First-principles data

A two-dimensional (2D) nanosheet of bismuth telluride chloride [P63mc] (3 layers) was studied in HSE06@PBE, where its calculated direct gap Eg,dir equals 1.049 eV. Measurements on bulk BiTeCl (polar hexagonal layered, P63mc) find a band gap of 0.7 eV (optical spectroscopy). a (010)-oriented AlInGa4As6 surface [Cm] (12.2 Å film) was studied in HSE06@PBE, where its calculated direct gap Eg,dir equals 1.751 eV. w-boron nitride [P63mc] was studied in HSE06@PBE, where its calculated direct gap Eg,dir equals 9.991 eV. When BN (hexagonal layered, P63/mmc) is measured, the smallest direct gap is 6.36 eV (film, 300 K, photocurrent excitation spectroscopy). a (11-20)-oriented Cd2AsCl surface [P3m1] (6.6 Å film) was studied in PBE+D3, where its calculated direct gap Eg,dir equals 1.014 eV. a (010)-oriented Ge4S2SeTe surface [Cm] (9.9 Å film) was studied in HSE06@PBE, where its calculated direct gap Eg,dir equals 1.272 eV. Within GGA-PBEsol, a (010)-oriented CdHg2Zn2Te5 surface [Imm2] (8.9 Å film) is found to have a calculated direct gap Eg,dir of 0.939 eV. Within PBE0@PBE, a two-dimensional (2D) nanosheet of LiSbO2 [P4mm] (1 layer) is found to have a calculated direct gap Eg,dir of 4.680 eV. Within PBE0@PBE, a two-dimensional (2D) nanosheet of Si3H is found to have a calculated direct gap Eg,dir of 3.156 eV.